| Compound | Symmetry | Case | Theory | Volume [Å3/atom] | lab value |
|---|---|---|---|---|---|
| Au<sub>2</sub>AgCu | Cmmm, orthorhombic | - | HSE03+SOC | 16 | - |
| HfAg5 | P4/mmm | - | HSE06 | 18 | - |
| Au<sub>2</sub>HgSiS<sub>2</sub>Se<sub>2</sub> | Fmm2, orthorhombic | - | r2SCAN | 24 | - |
| SrIrFeGe<sub>2</sub> | I-4m2, tetragonal | - | PBEsol | 18 | - |
| B2 RhAl | Pm-3m | +2% biaxial strain in the (111) plane | PBEsol | 13 | - |
| Mg<sub>2</sub>Si<sub>2</sub>Bi<sub>3</sub>Sb | C2, monoclinic | - | r2SCAN | 32 | - |
| α-molybdenum ditelluride | - | ε<sub>biax</sub> = -2% in the (0001) plane | r²SCAN+rVV10 | 25 | unstrained MoTe2 (P63/mmc): volume 24.96 Å³/atom (diffraction) |
| ordered Hf<sub>0.5</sub>Zr<sub>0.5</sub>S<sub>2</sub> | P-3m1, trigonal | 1:1 superlattice | vdW-DF3-opt2 | 22 | - |
| Sr<sub>2</sub>LaTaO<sub>6</sub> | R-3, rhombohedral | - | AM05 | 15 | - |
| Y<sub>3</sub>Si<sub>2</sub> | P4/mbm, tetragonal | - | LDA | 22 | - |
| Cd<sub>3</sub>HgSeTe<sub>3</sub> | R3m, rhombohedral | - | PBEsol | 33 | - |
| FePd7 | Fm-3m | - | PBEsol | 14 | - |
| 1T-tin(IV) sulfide | - | ε<sub>biax</sub> = -4.5% in the (0001) plane | LDA | 21 | - |
| TiIrCuAl<sub>6</sub> | P4mm, tetragonal | - | MS-PBEl | 18 | - |
| Ti<sub>6</sub>Nb<sub>3</sub>Ni<sub>2</sub>Pd | Cmmm, orthorhombic | - | MACE-MPA-0 (machine-learned potential) | 16 | - |
| KIrS<sub>2</sub> | R3m, rhombohedral | - | SCAN | 20 | - |
| MgSc<sub>3</sub>O | Pm-3m, cubic | - | r2SCAN | 18 | - |
| HfNb<sub>5</sub> | Cmmm, orthorhombic | 7.5 GPa | r²SCAN+SOC | 18 | - |
| Cd3SnS2Te2 | P3m1 | at 6 GPa | WC | 27 | - |
| molybdic oxide (MoO<sub>3</sub>) | Pnna, orthorhombic | - | PET-MAD-S 1.6 (machine-learned potential) | 14 | MoO3 (Pnma): volume 12.69 Å³/atom (diffraction) |
| ordered IrSi<sub>0.5</sub>Ge<sub>1.5</sub> | Pm, monoclinic | - | PET-OMat-S (machine-learned potential) | 17 | - |
| O1-nickel dioxide | - | under uniaxial strain of -0.75% in the [1-100] direction | PET-MAD-S 1.6+D3(BJ) (machine-learned potential) | 10 | - |
| LaScTa2O8 | C2 | -2% biaxial strain in the (100) plane | r2SCAN | 12 | - |
| germanium diselenide (GeSe<sub>2</sub>) | P6<sub>3</sub>mc, hexagonal | - | optB88-vdW | 23 | - |
| MoAgCu<sub>2</sub> | Pmm2, orthorhombic | - | PET-OMAD-S (machine-learned potential) | 14 | - |
| Y<sub>2</sub>SSe<sub>2</sub> | Immm, orthorhombic | ε<sub>biax</sub> = +1.5% in the (100) plane | WC | 27 | - |
| Sr<sub>2</sub>IrH<sub>5</sub> | I4mm, tetragonal | - | SOGGA | 13 | - |
| RuRh<sub>3</sub>Pt<sub>4</sub> | P4/mmm, tetragonal | - | AM05 | 14 | - |
| t-hafnium dioxide | - | - | TM | 11 | HfO2 (P21/c): volume 11.53 Å³/atom (diffraction) |
| CrCuTe<sub>4</sub> | P2/m, monoclinic | ε<sub>biax</sub> = -3% in the (100) plane | PBEsol | 24 | - |
| CsRbInGaO<sub>4</sub> | I-4, tetragonal | 6 GPa | r2SCAN | 17 | - |
| Si3Ge | C2/m | - | HSE06 | 21 | - |